| crystal | symmetry | observed | functional | average volume per atom [Å³ per atom] |
|---|---|---|---|---|
| Mn4Si3C | P-43m, #215 | - | r2SCAN | 17.3 |
| Ba2HfMoO6 | P4/mmm, #123 | - | r2SCAN+U | 14.1 |
| NaCo3O6·2H2O | C2/m, #12 | - | r2SCAN+U | 8.9 |
| sodium tellurite | P21, #4 | Na2TeO3 (P21/c): volume 14.67 Å³/atom (diffraction) | r2SCAN | 14.7 |
| Li2TiN2 | P-3m1, #164 | - | HSE06 | 8.6 |
| V3O2 | P21/m, #11 | - | r2SCAN | 10.4 |
| LuAcCl6 | C2, #5 | - | r2SCAN+rVV10 | 32.0 |
| Hg3O2 | P21/c, #14 | - | r2SCAN+rVV10 | 18.3 |
| PuMo2O7 | Cmc21, #36 | - | r2SCAN | 12.8 |
| La2MnO4 | I4/mmm, #139 | - | r2SCAN+rVV10 | 13.9 |
| LiTiO2 | C2, #5 | - | r2SCAN | 8.8 |
| LiOH·H2O | Pmc21, #26 | LiH3O2 (C2/m): volume 7.59 Å³/atom (diffraction) | r2SCAN+rVV10 | 7.4 |
| Sc4Zr3As3 | P63mc, #186 | - | PBE | 20.7 |
| Sc2Co4BeSi | R-3m, #166 | - | PBE | 12.2 |
| CoBe4B | F-43m, #216 | - | r2SCAN | 7.3 |
| Mn2Co2C | P4/mmm, #123 | - | r2SCAN | 11.2 |
| NaCo2OsO6 | Fdd2, #43 | - | r2SCAN+U | 11.2 |
| CuRhO(PO4) | C2/c, #15 | - | r2SCANh | 10.8 |
| Tl4HfS4 | Cc | Tl4HfS4 (P-1): volume 26.25 Å³/atom (296 K, diffraction) | PBE | 32.6 |
| akimotoite (MgSiO3) | R-3 | volume 8.75 Å³/atom (diffraction) | r2SCAN0 | 8.6 |
| NaPbLaO4 | Pmc21, #26 | - | r2SCAN | 14.8 |
| RbNaFe2O4 | Pc | - | PBE | 16.6 |
| Ti2BeSi2 | Immm, #71 | - | PBE | 13.7 |
| CuB5Se4 | I-4 | - | r2SCAN | 13.8 |